La2CoIrO6 (P21/c): calculated and measured properties

### Band gap
| source | value | notes |
|---|---|---|
| PBE+U | 0.00 eV | calculated |
| r2SCAN+U | 0.20 eV | calculated |
| r2SCAN | 0.00 eV | calculated |
| HSE06 | 1.31 eV | calculated |
| measured | 0.26 eV | thermal activation of resistivity |